First-principles data

* cubic Fe3In (space group Fm-3m, #225): DFT-PBEsol largest local magnetic moment (spin contribution) 2.454 Bohr magnetons
* trigonal SnHfMoSe6 (space group P3m1, #156): DFT-r2SCAN density of states within about 0.2 eV of the Fermi energy 0.200 states/eV per atom
* orthorhombic SnO (space group Pmn21, #31), -1.5% biaxial strain in the (100) plane: PBEsol+D3 computed Eg (direct) 1.801 eV; vs experimental value: unstrained SnO (P4/nmm): smallest direct gap 2.5 eV
* monoclinic Al3S4 (space group C2/m, #12): vdW-DF2 (remark: doubtful: it includes the strain energy of another functional's geometry) E_form -1.11 eV per atom
* tetragonal Zr6In2N (space group P4/mmm, #123), -0.5% uniaxial strain along [110]: BEEF-vdW density of states within about 0.2 eV of the Fermi energy 1.017 states/eV per atom
* NdNi2C2 (space group Fddd): DFT-PBE V/N 12.1 Å3/atom
* rhombohedral InGa4Al2Sb7 (space group R3m, #160), -3% biaxial strain in the (0001) plane: PET-OMAD-S (machine-learned potential) V/N 28.3 Å3/atom
* trigonal WMo2O8 (space group P-3m1, #164), +1% biaxial strain in the (001) plane: DFT-HSE06 density of states within about 0.4 eV of the Fermi energy 0.205 states/eV per atom
* β-MnB: DFT-r2SCAN density of states within about 0.2 eV of the Fermi energy 0.216 states/eV per atom, spin polarization around the Fermi energy -21.62 %, largest local magnetic moment (spin contribution) 2.275 Bohr magnetons
* CaBiF6 (space group P-3): DFT-r2SCAN computed bandgap 0.00 eV
* FePt2Ni (space group P4/mmm): r2SCAN+SOC density of states within about 0.2 eV of the Fermi energy 0.600 states/eV per atom, largest local magnetic moment (spin contribution) 3.433 Bohr magnetons, maximum magnitude of the site-projected orbital moment 0.085 Bohr magnetons
* tetragonal Ta2Co (space group I4/mcm, #140), +3% uniaxial strain along [110]: DFT-PBEsol V/N 15.2 Å3/atom; vs experimental value: unstrained Ta2Co (I4/mcm): volume 15.49 Å³/atom (diffraction)